Simulation summary

1. Zr2Nb2AlGa (P4mm), 1 + 1 superlattice: LDA density of states within about 0.4 eV of the Fermi energy 0.873 states/eV per atom
2. HfSnPb (C2/m, #12), superlattice with a 2 + 2 repeat: rMS-RPBEl density of states within about 0.4 eV of the Fermi energy 0.421 states/eV per atom
3. Ca<sub>2</sub>CuZn<sub>4</sub>Ge<sub>3</sub> (P-4m2, #115): PBEsol density of states within about 0.4 eV of the Fermi energy 0.262 states/eV per atom
4. Cu<sub>6</sub>SiGe (Pmm2, #25), superlattice with a 1 + 1 repeat: PBEsol density of states within about 0.4 eV of the Fermi energy 0.267 states/eV per atom
5. AgAu (P4/nmm, #129), superlattice with a 2 + 2 repeat: PBEsol+D3 density of states within about 0.4 eV of the Fermi energy 0.276 states/eV per atom
6. Ti<sub>3</sub>Ag (Pm-3n, #223): HSE06 density of states within about 0.4 eV of the Fermi energy 0.726 states/eV per atom
7. PbSiGe6C2 (Pmm2), 2 + 2 superlattice: PBEsol (remark: doubtful) density of states within about 0.4 eV of the Fermi energy 0.211 states/eV per atom
8. TaNbAl<sub>6</sub> (P4/mmm, #123), superlattice with a 1 + 1 repeat: MS-PBEl density of states within about 0.4 eV of the Fermi energy 0.171 states/eV per atom
9. Co<sub>2</sub>HfSiGe (I4mm, #107), superlattice with a 1 + 1 repeat: BEEF-vdW density of states within about 0.4 eV of the Fermi energy 0.631 states/eV per atom
10. Ca<sub>2</sub>Al<sub>2</sub>Ga<sub>2</sub>SnGe (Cmmm, #65), superlattice with a 1 + 1 repeat: vdW-DF2 density of states within about 0.4 eV of the Fermi energy 0.511 states/eV per atom
11. HfScGa<sub>4</sub> (Pmma, #51), superlattice with a 2 + 2 repeat: TM density of states within about 0.4 eV of the Fermi energy 0.326 states/eV per atom
12. TiRu<sub>3</sub>Al<sub>2</sub> (Cmmm, #65): vdW-DF density of states within about 0.4 eV of the Fermi energy 0.689 states/eV per atom
13. Hf<sub>4</sub>InGaC<sub>2</sub> (R-3m, #166), superlattice with a 1 + 1 repeat: vdW-DF-C09 density of states within about 0.4 eV of the Fermi energy 0.295 states/eV per atom
14. D03 Fe<sub>3</sub>Ge: LDA density of states within about 0.4 eV of the Fermi energy 1.034 states/eV per atom, spin polarization P close to the Fermi level 6.47 %, maximum spin magnetic moment on a single atom 2.442 μ_B [experiment: Fe3Ge (Pm-3m): ordered moment 2.2 μB (for Fe, magnetization and Mossbauer spectroscopy)]
15. Lu<sub>6</sub>InPbC<sub>2</sub> (P4/mmm, #123), superlattice with a 1 + 1 repeat: PBEsol density of states within about 0.4 eV of the Fermi energy 0.281 states/eV per atom
16. LuScSe<sub>4</sub> (P4mm, #99), superlattice with a 1 + 1 repeat: LDA density of states within about 0.4 eV of the Fermi energy 0.174 states/eV per atom